How well do first-principles methods describe Pr4O4Se3 (Amm2)?

Volume
- calculated, GGA-PBE: 20.9 Å³/atom
- calculated, r²SCAN: 20.64 Å³/atom
- calculated, HSE: 20.54 Å³/atom
- measured: 20.11 Å³/atom (293 K, diffraction)